Crystal  Space group  System  Theory  Remark  Result  experiment
rutile iridium dioxide  -  Co atom occupying an Ir lattice site, doped with 6.25% cobalt  DFT (r2SCAN)  -  lattice constant a 4.476 Å; lattice constant c 3.142 Å; mean distance from the doped site to its 6 nearest neighbours 1.924 Å; change in volume per atom -1.113 %  -
HgZn2Se3 (mercury zinc selenide)  P3m1  Fe atom occupying a Zn lattice site (site 4 of 4), site fraction 1/12  DFT (r2SCAN)  -  lattice constant a 4.099 Å; lattice constant c 20.54 Å; mean distance from the doped site to its 4 nearest neighbours 2.462 Å; change in volume per atom 0.120 %  -
Cu3SbSe4  I-42m  Pd substituting for Sb, 1 in 4  DFT (r2SCAN)  -  lattice constant a 5.627 Å; lattice constant c 11.18 Å; mean distance from the doped site to its 4 nearest neighbours 2.451 Å; change in volume per atom -2.306 %  -
MgInF5 (magnesium indium fluoride)  C2/c  Pb atom occupying an In lattice site, site fraction 1/4  hybrid DFT (HSE06)  -  lattice constant a 8.793 Å; lattice constant b 6.433 Å; lattice constant c 7.410 Å; mean distance from the doped site to its 7 nearest neighbours 2.308 Å; change in volume per atom 2.882 %  -
Cs2NpBr6 (cesium neptunium bromide)  Fm-3m  K atom occupying a Cs lattice site, site fraction 1/8  DFT (PBEsol)  -  lattice constant a 10.95 Å; mean distance from the doped site to its 12 nearest neighbours 3.817 Å; change in volume per atom -0.455 %  -
CaAsSe3  P1  S substituting for As (site 1 of 2), 1 in 6  DFT (PBEsol)  -  lattice constant a 5.754 Å; lattice constant b 5.700 Å; lattice constant c 8.270 Å; mean distance from the doped site to its 3 nearest neighbours 2.427 Å; change in volume per atom -0.609 %  -
intermetallic MoRh6Sn  P4/mmm  -  DFT (r2SCAN)  -  lattice constant a 3.875 Å; lattice constant c 7.789 Å; density 11.82 g/cm³; mean distance to the nearest neighbour 2.691 Å; mean distance from Sn to its 12 nearest neighbours 2.793 Å  -
FeAu2Ag6  P-1  -  DFT (PBEsol)  -  lattice constant a 3.950 Å; lattice constant b 6.317 Å; lattice constant c 6.502 Å; density 12.46 g/cm³; mean distance to the nearest neighbour 2.777 Å; mean distance from Fe to its 12 nearest neighbours 2.815 Å  -
MgZn7S4Se4  P1  -  DFT (r2SCAN)  -  lattice constant a 3.933 Å; lattice constant b 7.533 Å; lattice constant c 12.24 Å  -
Ba2Sc2O5  Pbam  P substituting for O (site 2 of 3), 1 in 20  hybrid DFT (HSE06)  -  lattice constant a 5.987 Å; lattice constant b 11.81 Å; lattice constant c 4.134 Å; mean distance from the doped site to its 2 nearest neighbours 2.468 Å; change in volume per atom 4.283 %  -
Cr3CoB2 (chromium cobalt boride)  Fmm2  -  DFT (PBEsol)  -  lattice constant a 4.172 Å; lattice constant b 7.079 Å; lattice constant c 7.209 Å; density 7.380 g/cm³; mean distance to the nearest neighbour 2.134 Å; mean distance from Co to its 15 nearest neighbours 2.474 Å  -
BeHgZnS3 (beryllium mercury zinc sulfide)  Imm2  As atom occupying a S lattice site (next to 2 Be), site fraction 1/15  hybrid DFT (HSE06)  -  lattice constant a 3.782 Å; lattice constant b 3.712 Å; lattice constant c 16.92 Å; mean distance from the doped site to its 2 nearest neighbours 2.266 Å; change in volume per atom 0.815 %  -
Ba3Cu2Fe2O5Se2  Fmmm  -  DFT (r2SCAN)  not the ground state  lattice constant a 5.714 Å; lattice constant b 5.718 Å; lattice constant c 28.57 Å  -
epsilon-FeSi-type nickel monosilicide  -  Ti atom occupying a Ni lattice site, site fraction 1/16  DFT (r2SCAN)  -  lattice constant a 4.497 Å; mean distance from the doped site to its 7 nearest neighbours 2.468 Å; change in volume per atom 2.178 %  -
AuAsO3  C2/m  Se substituting for O (2-fold site), 1 in 24  DFT (r2SCAN)  -  lattice constant a 5.004 Å; lattice constant b 8.558 Å; lattice constant c 6.330 Å; mean distance from the doped site to its 2 nearest neighbours 2.423 Å; change in volume per atom 2.275 %  -
intermetallic TiV  P4/nmm  Nb atom occupying a Ti lattice site, site fraction 1/16  DFT (r2SCAN)  -  lattice constant a 3.068 Å; lattice constant c 6.487 Å; change in volume per atom 0.091 %  -
Cd3HgSe2Te2  Cmm2  P atom occupying a Se lattice site, site fraction 1/8  DFT (r2SCAN)  -  lattice constant a 8.962 Å; lattice constant b 8.910 Å; lattice constant c 6.358 Å; mean distance from the doped site to its 4 nearest neighbours 2.499 Å; change in volume per atom -1.015 %  -
Sc3InS6  R3  -  hybrid DFT (HSE06)  -  lattice constant a 6.493 Å; lattice constant c 17.56 Å  -
intermetallic Nb5Cu  P4/mmm  -  DFT (r2SCAN)  -  lattice constant a 3.330 Å; lattice constant c 9.183 Å; density 8.613 g/cm³; mean distance to the nearest neighbour 2.789 Å; shortest distance between two atoms 2.741 Å  -
intermetallic Sr2Pt4CuAl3  P-4m2  -  DFT (r2SCAN)  -  lattice constant a 4.342 Å; lattice constant c 10.26 Å  -
Hf2SnS5Se  P3m1  Br substituting for Se, 1 in 4  r2SCAN+D3(BJ)  -  lattice constant a 3.646 Å; lattice constant c 17.88 Å; mean distance from the doped site to its 3 nearest neighbours 2.762 Å; change in volume per atom -0.200 %  -
lithium ozonide  Imm2  -  DFT (r2SCAN)  -  lattice constant a 2.727 Å; lattice constant b 4.978 Å; lattice constant c 5.489 Å; density 2.449 g/cm³; mean distance to the nearest neighbour 1.531 Å; shortest distance between two atoms 1.339 Å  a = 3.053, b = 4.931, c = 5.197 Å (diffraction, on the paper's own axes)
In4GaP2As3  P1  -  DFT (r2SCAN)  -  lattice constant a 4.185 Å; lattice constant b 5.928 Å; lattice constant c 11.13 Å  -
intermetallic ScPt2Ag  I4/mmm  Cd atom occupying an Ag lattice site, site fraction 1/8  DFT (r2SCAN)  -  lattice constant a 4.134 Å; lattice constant c 7.744 Å; mean distance from the doped site to its 12 nearest neighbours 2.875 Å; change in volume per atom 0.405 %  -